VMo2B4 (No. 71) by r2SCAN => volume per atom 9.2 Å3/atom
SrNb3Se6 (No. 193) by r2SCAN+rVV10 => volume per atom 24.8 Å3/atom
Zr2Rh12Si7 (P-3) by r2SCAN => volume per atom 14.4 Å3/atom
Sc4RuGa (No. 123) by r2SCAN => volume per atom 20.1 Å3/atom
CaMg7 (No. 225) by r2SCAN => volume per atom 25.1 Å3/atom
KH4C2PO6 (P21) by r2SCAN => volume per atom 10.9 Å3/atom [experimental value: volume 10.80 Å³/atom (90 K, diffraction)]
Y2P (No. 62) by r2SCAN => volume per atom 24.6 Å3/atom
Cr8N (No. 136) by r2SCAN => volume per atom 12.2 Å3/atom
Tl2Zr(PO4)2 (No. 147) by r2SCAN => volume per atom 17.0 Å3/atom
BaCuCrS3 (No. 11) by r2SCAN => volume per atom 20.5 Å3/atom
Zr2Se2S (No. 71) by r2SCAN => volume per atom 22.2 Å3/atom
CaMn5P3 (No. 63) by r2SCAN => volume per atom 15.3 Å3/atom
C32H28CaO14PbS4 (No. 12) by r2SCAN+rVV10 => volume per atom 10.4 Å3/atom
Ta2W3Mo2 (No. 12) by r2SCAN => volume per atom 16.3 Å3/atom
Sr2PdCu4Ge3 (No. 115) by r2SCAN => volume per atom 18.3 Å3/atom
K2SeCl4 (I4/mmm) by r2SCAN+rVV10 => volume per atom 28.7 Å3/atom
V5Mo2Al2 (No. 2) by r2SCAN => volume per atom 14.2 Å3/atom
V2Ni3Ru3 (No. 47) by r2SCAN => volume per atom 12.2 Å3/atom
MnPd4Ag (No. 12) by r2SCAN => volume per atom 15.3 Å3/atom
Cu2HgO (No. 141) by r2SCAN => volume per atom 17.5 Å3/atom
HfTi2Ni3PdAs4 (Pm) by r2SCAN => volume per atom 15.5 Å3/atom
Sc5MgSn3 (No. 193) by r2SCAN => volume per atom 22.5 Å3/atom
KCoFe(PO4)2 (No. 14) by r2SCAN+U => volume per atom 12.9 Å3/atom
Y4Cu2AuSb8 (I-42m) by r2SCAN => volume per atom 24.5 Å3/atom